Computed values

DFT (r2SCAN) gives Ca$_{5}$Ge$_{2}$As$_{6}$ [Pbam] a calculated bandgap energy of 0.18 eV. DFT (r2SCAN) predicts that Ni$_{2}$Nb$_{4}$C [Fd$\bar{3}$m] has a modulus of elasticity in shear of 97 GPa and an E of 254 GPa. DFT (r2SCAN) predicts that L12 ScGa3 [Pm-3m] has a calculated bandgap energy of 0.00 eV. Measurements on ScGa3 (Pm-3m) find a band gap of 0 eV (a metal, no gap). the study of a defect (r²SCAN, against HSE06's band edges) gives a P interstitial defect in InS [I4/mmm] a defect formation energy at mid-gap under the most favorable growth conditions of 2.76 eV and a ΔE$_{f}$ of the interstitial (E$_{F}$ at mid-gap, μ of the pure element) of 2.14 eV. DFT (r2SCAN) gives the (110) surface of In5As3S3 [Pmm2] a surface energy γ of 0.58 J/m². HSEsol gives Mg$_{4}$AgTl$_{23}$Cl$_{32}$ [Cmmm] a formation energy from the elements of -1.20 eV/atom. the study of doping limits (r²SCAN, against HSE06's band edges) gives Ga$_{3}$CuP$_{2}$Se$_{2}$ [P$\bar{4}$m2] an n-type dopability limit below the conduction-band minimum (CBM) of 0.68 eV, a p-type Fermi level limit above E$_{v}$ of -0.02 eV and a min(n-type doping limit below CBM, p-type doping limit above VBM) of -0.02 eV. r²SCAN+rVV10 predicts that ordered HgTe$_{0.25}$Se$_{0.5}$S$_{0.25}$ [I$\bar{4}$2m] has a volume of 29.4 Å3/atom. r²SCAN+rVV10 gives CO$_{2}$ [Pa$\bar{3}$] a bulk modulus K of 13 GPa. In experiments on it, the bulk modulus is 6.35 GPa (150 K, adiabatic). derived from HSE06, and from the study of self-trapping (r²SCAN+rVV10, with the carrier's self-interaction removed), with any spin-orbit correction gives Rb$_{3}$Se$_{2}$H [P2$_{1}$/c] a calculated bandgap with any SOC correction, minus the depth of the hole polaron level of 1.51 eV. DFT (r2SCAN) predicts that the (01$\bar{1}$2) surface of PdGe$_{64}$ [R$\bar{3}$m] has a surface energy γ of 1.10 J/m². DFT (r2SCAN) predicts that PbTi$_{2}$C MAX phase has an elongation of the Wulff shape of 1, a flatness of the crystal's equilibrium form of 1.03, a relative area of the most exposed facet family in the Wulff construction of 36 %, a mean surface energy of the equilibrium morphology of 1.512 J/m², a formation energy of a 5-nanometer particle of -0.494 eV/atom and a Wulff shape sphericity Ψ of 0.95.